Computed values

formula; symmetry; system; method; remark; result; observed
strontium zirconium tin oxide (Sr2ZrSnO6); #25; -; DFT (PBE); -; "density ρ 5.612 g/cm³; mean NN distance 2.216 Å; lattice constant a 4.154 Å; unit-cell parameter b 8.243 Å; lattice parameter c 4.158 Å; average Sn-site bond length (5 nearest neighbors) 2.061 Å"; -
tantalum molybdenum nitride (TaMo2N3); #164; -; DFT (PBEsol); -; "density ρ 11.39 g/cm³; mean NN distance 2.174 Å; lattice constant a 2.857 Å; lattice parameter c 17.11 Å"; -
bismuth tungstate (Bi2WO6); #41; -; DFT-LDA; -; "density ρ 9.713 g/cm³; mean NN distance 1.987 Å; lattice constant a 5.418 Å; unit-cell parameter b 16.29 Å; lattice parameter c 5.407 Å; average Bi-site bond length (5 nearest neighbors) 2.327 Å"; "Bi2WO6 (Aea2): a = 5.461 Å (nanostructure, powder XRD, on the paper's own axes); Bi2WO6 (Pca21): density = 9.5 g/cm³"
zirconium cobalt germanide (Zr4Co7Ge6); #229; ε_biax = +0.8% in the (001) plane; DFT (PBEsol); -; "density ρ 8.473 g/cm³; mean NN distance 2.490 Å; shortest Co–X distance (X in the first shell) 2.397 Å; first-shell Co bond distance (max.) 2.504 Å; strain perpendicular to the (001) plane -0.630 %"; -
half-Heusler LuPtBi; F-43m; -; DFT (PBEsol); -; "density ρ 13.50 g/cm³; mean NN distance 2.849 Å; lattice constant a 6.579 Å; average Lu-site bond length (4 nearest neighbors) 2.849 Å"; a = 6.586 Å (295 K, powder X-ray diffraction refinement)
silver metaphosphate (AgPO3); #167; -; r2SCAN meta-GGA; -; "density ρ 6.886 g/cm³; mean NN distance 1.890 Å; lattice constant a 5.027 Å; lattice parameter c 12.35 Å; average P-site bond length (6 nearest neighbors) 1.796 Å"; -
TiMoN; P3m1; -; DFT (PBEsol); -; "density ρ 7.304 g/cm³; mean NN distance 2.067 Å; lattice constant a 2.993 Å; lattice parameter c 4.625 Å; average Mo-site bond length (3 nearest neighbors) 2.097 Å"; -
LiAuCl2; Amm2; -; DFT (PBEsol); -; "density ρ 5.677 g/cm³; mean NN distance 2.573 Å; lattice constant a 3.663 Å; unit-cell parameter b 3.600 Å; lattice parameter c 12.19 Å; average Li-site bond length (6 nearest neighbors) 2.764 Å"; -
indium phosphide (InP); #187; -; DFT (PBEsol); -; "density ρ 5.750 g/cm³; mean NN distance 2.767 Å; lattice constant a 3.778 Å; lattice parameter c 3.407 Å; minimum In–neighbor distance d_min 2.767 Å"; InP (F-43m): density = 4.79 g/cm³ (300 K)
ordered Si0.5Ge0.5F4; #12; -; PBE+D3(BJ); doubtful; "density ρ 3.413 g/cm³; lattice constant a 9.639 Å; lattice parameter c 7.412 Å; cell angle beta (conventional cell) 112.7 degrees"; -
TiCo6Ge3Si3; #187; -; r2SCAN meta-GGA; -; "density ρ 7.492 g/cm³; mean NN distance 2.358 Å; lattice constant a 4.913 Å; lattice parameter c 7.461 Å; average Ti-site bond length (20 nearest neighbors) 2.937 Å"; -
bixbyite aluminum oxide; #206; -; DFT (PBEsol); -; "density ρ 3.829 g/cm³; mean NN distance 1.864 Å; lattice constant a 8.910 Å; average Al-site bond length (6 nearest neighbors) 1.921 Å"; Al2O3 (corundum, R-3c): density = 4 g/cm³ (ruby)
Cu-W-Mo-Al compound CuWMoAl; #216; -; DFT (PBE); -; "density ρ 10.32 g/cm³; mean NN distance 2.685 Å; lattice constant a 6.200 Å; average Cu-site bond length (8 nearest neighbors) 2.685 Å"; -
simple cubic antimony; -; initial space group: Pm-3m; PBE+D3(BJ); -; "density ρ 7.053 g/cm³; mean NN distance 3.060 Å; lattice constant a 3.060 Å; minimum Sb–neighbor distance d_min 3.060 Å"; "a = 3.16 Å (diffraction); Sb (R-3m): density = 6.69 g/cm³ (300 K)"
Mn-Nb-Ga compound MnNbGa2; #31; -; DFT (PBEsol); not the ground state; "density ρ 8.210 g/cm³; mean NN distance 2.617 Å; lattice constant a 4.223 Å; unit-cell parameter b 5.168 Å; lattice parameter c 5.326 Å; average distance from the Ga site to the atoms in its nearest-neighbour shell 2.811 Å"; -
SbBr4; Cmmm; -; PBE+D3(BJ); -; "density ρ 4.588 g/cm³; mean NN distance 2.699 Å; lattice constant a 8.132 Å; unit-cell parameter b 9.907 Å; lattice parameter c 3.965 Å; average Br-site bond length (2 nearest neighbors) 2.772 Å"; -
Ni-Cu compound NiCu3; #166; -; DFT (PBEsol); -; "density ρ 9.371 g/cm³; mean NN distance 2.485 Å; lattice constant a 2.495 Å; lattice parameter c 24.58 Å; average distance from the Cu site to the atoms in its nearest-neighbour shell 2.501 Å"; -
lead tin titanium oxide (Pb3SnTi2O9); #25; -; DFT (PBE); -; "density ρ 7.424 g/cm³; mean NN distance 2.025 Å; lattice constant a 3.866 Å; unit-cell parameter b 11.59 Å; lattice parameter c 4.892 Å; average Sn-site bond length (5 nearest neighbors) 2.046 Å"; -
mercury(I) oxide (Hg2O); #224; -; DFT (PBEsol); -; "density ρ 10.14 g/cm³; mean NN distance 2.230 Å; lattice constant a 5.150 Å; average Hg-site bond length (2 nearest neighbors) 2.230 Å"; -
manganese aluminum gallium carbide (Mn6AlGaC2); #225; ferromagnetic (111) planes stacked antiferromagnetically; DFT (PBE); -; "density ρ 6.653 g/cm³; mean NN distance 2.066 Å"; -
barium calcium ruthenium oxide (BaCaRu2O6); #121; -; DFT-LDA; -; "density ρ 6.781 g/cm³; mean NN distance 2.057 Å; lattice constant a 5.520 Å; lattice parameter c 7.642 Å; average Ba-site bond length (4 nearest neighbors) 2.595 Å"; -
hafnium zirconium titanium nitride (HfZrTiN3); #164; P-3m1 ordered phase, 0% dissimilar pairs; DFT (PBEsol); -; "density ρ 9.179 g/cm³; mean NN distance 2.197 Å; lattice constant a 3.139 Å; lattice parameter c 15.25 Å"; -
titanium niobium carbide (TiNbC2); #123; -; DFT (PBE); -; "density ρ 6.356 g/cm³; mean NN distance 2.200 Å; lattice constant a 3.128 Å; lattice parameter c 4.400 Å; average Nb-site bond length (6 nearest neighbors) 2.208 Å"; -
Ge2C3; R-3m; -; r2SCAN meta-GGA; -; "density ρ 5.623 g/cm³; mean NN distance 1.788 Å; lattice constant a 2.621 Å; lattice parameter c 54.00 Å; average C-site bond length (4 nearest neighbors) 1.667 Å"; -
gold phosphide (Au2P); #227; -; DFT (PBE); -; "density ρ 12.22 g/cm³; mean NN distance 2.891 Å; lattice constant a 7.731 Å; average P-site bond length (16 nearest neighbors) 3.241 Å"; -
Co3RuGeSi3; #146; -; DFT (PBE); -; "density ρ 7.561 g/cm³; mean NN distance 2.347 Å; lattice constant a 6.421 Å; lattice parameter c 8.024 Å; average Ru-site bond length (13 nearest neighbors) 2.635 Å"; -
BAl2As3; #156; -; DFT (PBEsol); -; "density ρ 4.042 g/cm³; mean NN distance 2.267 Å; lattice constant a 3.801 Å; lattice parameter c 9.509 Å; average distance from the As site to the atoms in its nearest-neighbour shell 2.334 Å"; -
K2OsBr6; Fm-3m; +2% uniaxial strain along [001]; DFT (PBEsol); -; "density ρ 4.641 g/cm³; mean NN distance 2.722 Å; shortest Br–X distance (X in the first shell) 2.473 Å; first-shell Br bond distance (max.) 2.481 Å; strain averaged over the two transverse directions -0.670 %"; -
barium aluminum hafnium oxide (BaAl2HfO6); #121; -; DFT (PBEsol); -; "density ρ 7.209 g/cm³; mean NN distance 2.019 Å; lattice constant a 5.310 Å; lattice parameter c 7.610 Å; average Hf-site bond length (4 nearest neighbors) 2.108 Å"; -
AlRuO3; Pm-3m; -; DFT (PBE); not the ground state; "density ρ 5.753 g/cm³; mean NN distance 2.005 Å; lattice constant a 3.704 Å; average Ru-site bond length (12 nearest neighbors) 2.619 Å"; -
BiTaO2Se2; #156; -; PBE+D3(BJ); -; "density ρ 8.549 g/cm³; mean NN distance 2.418 Å; lattice constant a 3.285 Å; lattice parameter c 12.05 Å; average O-site bond length (3 nearest neighbors) 2.194 Å"; -
NbPtS2Se2; #187; -; r²SCAN+D3(BJ); -; "density ρ 7.057 g/cm³; mean NN distance 2.507 Å; lattice constant a 3.423 Å; lattice parameter c 11.82 Å; average Pt-site bond length (6 nearest neighbors) 2.523 Å"; -